Calculated properties

At the DFT-PBE level, LiHF$_{2}$ (R$\bar{3}$m) shows a calculated smallest direct gap of 8.487 eV.
According to PBE+D3(BJ), LiInSe$_{2}$ (P3m1) has a calculated smallest direct gap of 0.244 eV. In experiments on LiInSe2 (Pna21), the band gap is 2.83 eV (300 K, UV-vis-NIR transmission).
At the DFT-HSE06 level, HfTiO4 (Cmmm) (on the lattice of GeTiO4) shows a calculated smallest direct gap of 4.319 eV.
At the HSE06@PBE level, Ge$_{3}$Si$_{3}$N$_{8}$ (P$\bar{6}$) (at 20 gigapascals) shows a calculated smallest direct gap of 5.336 eV.
At the DFT-PBE level, LiBiO$_{3}$ (R$\bar{3}$c) shows a calculated smallest direct gap of 0.732 eV. In the lab, LiBiO3 (Pccn) shows a band gap of 1.63 eV.
At the HSE06@PBE level, Ga2PAs (Cm) (+3% uniaxial strain along [100]) shows a calculated smallest direct gap of 1.651 eV. Measurements on GaP0.5As0.5 (alloy, F-43m) find a smallest direct gap of 2.04 eV (polycrystal, 1e+17 carriers per cm³, 300 K, electroreflectance).
According to HSE03, K$_{2}$Na$_{2}$H$_{4}$SeS$_{3}$ (Cm) (+2.25% shear deformation between [100] and [010]) has a calculated smallest direct gap of 3.721 eV.
According to SCAN, AlBN2 (R3m) (-0.5% uniaxial strain along [0001]) has a calculated smallest direct gap of 4.566 eV.
At the HSE06@PBE level, 2H-GaP ((0001) biaxial strain, ε$_{∥}$ = +1.5%, ε$_{⊥}$ = 0) shows a calculated smallest direct gap of 1.891 eV. As measured, GaP (P63mc) has a band gap of 2.19 eV (nanostructure, film, 10 K, photoluminescence excitation).
According to DFT (LDA), Mg$_{2}$TiSiO$_{6}$ (R3) ((10$\bar{1}$0) biaxial strain, ε$_{∥}$ = +1.6%, ε$_{⊥}$ = 0) has a calculated smallest direct gap of 3.334 eV.
According to HSE06@PBE, MgS (P6$_{3}$mc) (at 6 gigapascals) has a calculated smallest direct gap of 4.962 eV.
At the GW (G0W0@LDA) level, B2 RbCl (uniaxial strain ε = +3.6% along [110]) shows a calculated smallest direct gap of 7.770 eV. Measurements on unstrained RbCl (Fm-3m) find a band gap of 8.3 eV.